{"compound": "HfSnO4", "space_group": "Cmmm", "system": "-0.8% biaxial strain in the (100) plane", "method": "AM05", "effective mass of electrons [mₑ]": 0.32}
{"compound": "BP", "space_group": "P-6m2", "system": "ε_biax = -2% in the (0001) plane", "method": "DFT (r2SCAN)", "effective mass of electrons [mₑ]": 0.33, "expt.": "unstrained BP (zincblende, F-43m): electron mass 0.67 m_e (300 K)"}
{"compound": "ZrCl4", "space_group": "P2/c", "system": "under an applied pressure of 6 GPa", "method": "GLLB-SC", "effective mass of electrons [mₑ]": 1.21}
{"compound": "ordered In0.125Ga0.25Al0.625N", "space_group": "P-42m", "method": "DFT (r2SCAN)", "effective mass of electrons [mₑ]": 0.25}
{"compound": "Mg5ZnO6", "space_group": "C2/m", "system": "+2% biaxial strain in the (001) plane", "method": "DFT (PBE)", "effective mass of electrons [mₑ]": 0.31}
{"compound": "ordered ZnS0.5Se0.5", "space_group": "P3m1", "system": "ε_biax = +0.8% in the (0001) plane", "method": "DFT (r2SCAN)", "effective mass of electrons [mₑ]": 0.16}
{"compound": "ordered Sn0.125Si0.875C", "space_group": "Pm", "system": "biaxially strained by +1.5% in the (001) plane, cell otherwise fixed", "method": "DFT (PBE)", "remark": "doubtful", "effective mass of electrons [mₑ]": 0.37}
{"compound": "MgZn2O3", "space_group": "Cm", "system": "+0.8% uniaxial deformation along [100]", "method": "DFT (PBE)", "remark": "doubtful: the differences between the cells may be largely numerical noise or rounding", "effective mass of electrons [mₑ]": 0.23}
{"compound": "BaSr2Sn3O9", "space_group": "P-3m1", "method": "DFT (PBEsol)", "effective mass of electrons [mₑ]": 0.18}
{"compound": "rock-salt PbSe", "space_group": "Fm-3m", "method": "DFT (PBE)", "effective mass of electrons [mₑ]": 0.13, "expt.": "electron mass 0.3 m_e (NaCl type, 300 K, density-of-states)"}
{"compound": "YScTa2O8", "space_group": "P2", "system": "+0.8% uniaxial deformation along [010]", "method": "DFT (PBE)", "remark": "doubtful", "effective mass of electrons [mₑ]": 1.79}
{"compound": "ordered Mg0.25Cd0.5Zn0.25O", "space_group": "P3m1", "system": "ε_biax = -1% in the (11-20) plane", "method": "AM05", "effective mass of electrons [mₑ]": 0.12}
{"compound": "CdS", "space_group": "P63mc", "system": "[11-20], [1-100] shear strain component = +3.6%", "method": "DFT (PBE)", "effective mass of electrons [mₑ]": 0.12, "expt.": "unstrained CdS (hexagonal, P63mc): electron mass 0.21 m_e"}
{"compound": "ordered Mg0.375Cd0.125Zn0.5O", "space_group": "Pm", "system": "[001], [010] shear strain component = +3%", "method": "DFT (PBE)", "effective mass of electrons [mₑ]": 0.22}
{"compound": "HfO2", "space_group": "C2/m", "method": "DFT (r2SCAN)", "effective mass of electrons [mₑ]": 2.41}
{"compound": "CuCoOSe", "space_group": "R3m", "method": "DFT (r2SCAN)", "effective mass of electrons [mₑ]": 0.57}
{"compound": "GeSiO4", "space_group": "Pmma", "method": "SCAN", "effective mass of electrons [mₑ]": 0.53}
{"compound": "HfSnS4", "space_group": "P-3m1", "system": "+1.6% strain along the [11-20] axis, no transverse cell relaxation", "method": "rev-vdW-DF2", "remark": "doubtful", "effective mass of electrons [mₑ]": 0.46}
{"compound": "Cs2NaLaCl6", "space_group": "P4/mmm", "system": "under an applied pressure of 2 GPa", "method": "DFT (r2SCAN)", "effective mass of electrons [mₑ]": 1.80}
{"compound": "β-BiI", "system": "+1% uniaxial deformation along [100]", "method": "PBE+D3(BJ)", "effective mass of electrons [mₑ]": 0.16, "expt.": "BiI (C2/m): electron mass 0.15 m_e (2.6e+18 carriers per cm³, in the basal plane, Shubnikov-de Haas cyclotron mass)"}
{"compound": "W3S5Se", "system": "sheet, +1.5% uniaxial strain along a shortest lattice vector", "method": "DFT (PBE)", "effective mass of electrons [mₑ]": 0.29}
{"compound": "MgZnO2", "space_group": "Cm", "system": "+2% biaxial strain in the (010) plane", "method": "GLLB-SC", "effective mass of electrons [mₑ]": 0.36}
{"compound": "BaBiO2Cl", "space_group": "Cmcm", "system": "ε_biax = +2% in the (001) plane", "method": "DFT-LDA", "effective mass of electrons [mₑ]": 0.84}
{"compound": "Rb4Pd3Ni3S8", "space_group": "C2", "system": "biaxially strained by +2% in the (001) plane, cell otherwise fixed", "method": "r2SCAN+rVV10", "effective mass of electrons [mₑ]": 1.05}